Zr2N2O (space group I4/mmm) | r2SCAN meta-GGA (remark: doubtful) | mean electron mass 0.37 m_e
C54 Al2Ru, gold-for-aluminum substitution (Au(Al)), 1/16 substitution | HSE06 hybrid DFT | theoretical widest gap near the Fermi level 0.224 eV | theoretical gap between filled and empty levels 0.000 eV; vs measured: undoped Al2Ru (Fddd): band gap 0.3 eV (polycrystal, 95% dense, Arrhenius fit of resistivity above 500 K)
Ir3Co4 (space group R3m), (11-20) surface, 6.6 Å film | GGA-PBEsol | net moment 1.03 μB/atom
CuCo(10-11) surface (space group R-3m), slab thickness = 4.3 Å | r2SCAN meta-GGA | density of states within about 0.2 eV of the Fermi level 0.710 states/eV per atom | spin polarisation near the Fermi level -58.09 % | largest spin moment on one atom 1.992 μB
NbPd14Al (space group P4/mmm), neutral Pd vacancy (site 2 of 5), 32-atom cell, from the pure elements | r2SCAN meta-GGA | defect formation energy 1.27 eV
ZrSc2BaO6 (space group Pmn2_1), lead-for-barium substitution (Pb(Ba)), 1/4 substitution | GGA-PBEsol | substitution energy 3.78 eV
TlCl(0 0 1) surface (space group Fm-3m), slab thickness = 15.8 Å | HSE06 hybrid DFT | electron affinity 2.44 eV
Ni2Ge3O8 (space group C2/m), (100) surface, 14.1 Å film | r2SCAN meta-GGA | largest spin moment on one atom 1.681 μB
AlB2 (space group P6/mmm), hafnium-for-aluminum substitution (Hf(Al)), 1/18 substitution | SevenNet-0 (machine-learned potential) | substitution energy -2.95 eV
Au2BaSiSe4(0 0 1) surface (space group I222), slab thickness = 8.2 Å | TM (remark: doubtful: it includes the strain energy of another functional's geometry) | surface energy 0.37 J/m2
NaAu3ZrTe4 (space group P-43m), neutral Na vacancy, 36-atom cell, from the pure elements | r2SCAN meta-GGA (remark: doubtful) | defect formation energy 1.58 eV
AgTaZr(1 0 0) surface (space group P4/nmm), slab thickness = 8.5 Å | HSE06 hybrid DFT | theoretical band gap 0.00 eV
Y2Se3 (space group C2/c) | mBEEF | theoretical band gap 2.00 eV
NbW6Mo (space group P4/mmm), neutral Mo vacancy, 32-atom cell, from the pure elements | r²SCAN+D3(BJ)+SOC | defect formation energy 4.24 eV
Zn5S2SeTe2 (space group Cm), chlorine-for-sulfur substitution (Cl(S)) (site 1 of 2), 1/6 substitution | GGA-PBEsol | substitution energy 1.44 eV
AlGeTe3 (space group P-31m), two-dimensional crystal, layer number N = 1 | r²SCAN+D3(BJ) | cleavage energy 0.27 J/m2
CdZn2S2Se (space group P63mc), (10-10) surface, 10.3 Å film | HSE06 hybrid DFT | electron affinity 3.74 eV
NiCaSiGe2 (space group I4mm) | TM (remark: doubtful: it includes the strain energy of another functional's geometry) | energy of formation -0.50 eV/atom
MoBaSbO6 (space group P312), neutral interstitial antimony (Sb(i)), 27-atom supercell, elemental reference states | SCAN+rVV10 (remark: doubtful: it includes the strain energy of another functional's geometry) | defect formation energy 4.61 eV
PtCo2Fe3(10-10) surface (space group P-3m1), slab thickness = 10.5 Å | HSE06 hybrid DFT | theoretical band gap 0.00 eV
InCu4Pd (space group F-43m), tin-for-indium substitution (Sn(In)), 1/4 substitution | HSE06 hybrid DFT | density of states within about 0.4 eV of the Fermi level 0.269 states/eV per atom
La2NiSn4 (space group Amm2), (010) surface, 11.3 Å film | HSE06 hybrid DFT | work function 3.73 eV
ZnAgSrSi2 (space group I-4m2), indium-for-zinc substitution (In(Zn)), 1/5 substitution | GGA-PBEsol | substitution energy 0.38 eV
VK2FCl4 (space group P4/mmm), hafnium-for-vanadium substitution (Hf(V)), 1/4 substitution | GGA-PBEsol | density of states within about 0.4 eV of the Fermi level 0.280 states/eV per atom | spin polarisation near the Fermi level 99.99 % | net spin moment of the cell 7 μB | largest spin moment on one atom 1.815 μB